Computed values

As measured, Rb2B2Se7 (C2/c) has a volume of 27.76 Å³/atom (diffraction). At the r²SCAN+rVV10 level, Rb2B2Se7 [C2/c] shows a volume per atom of 27.5 Å³/atom.